1. TiCoSi (Pnma), -1.5% uniaxial strain along [010]: DFT-LDA mean atomic volume 12.3 A^3/atom
2. hafnium rhodium germanide (HfRhGe) (P-62m, #189), under biaxial strain of -1% in the (0001) plane: DFT (PBEsol) mean atomic volume 16.0 A^3/atom
3. RhCu3 intermetallic (Cmme, #67): PET-OMat-S (machine-learned potential) mean atomic volume 12.7 A^3/atom
4. tungsten selenide (WSe3) (P4/ncc, #130): GFN1-xTB (tight binding) mean atomic volume 26.1 A^3/atom
5. gamma-Cu3Sn (Fm-3m): DFT (PBEsol) mean atomic volume 13.9 A^3/atom; vs experiment: Cu3Sn (Cmcm): volume = 14.29 Å³/atom (293 K, diffraction)
6. TlBiSSe (P4/mmm): SevenNet-l3i5 (machine-learned potential) mean atomic volume 27.6 A^3/atom
7. zincblende CdS, at 2 GPa: DFT (PBEsol) mean atomic volume 24.1 A^3/atom; vs experiment: CdS (F-43m) at ambient pressure: volume = 24.81 Å³/atom (diffraction)
8. SrWO2Se (P4/mmm, #123): PET-OMat-S (machine-learned potential) mean atomic volume 18.6 A^3/atom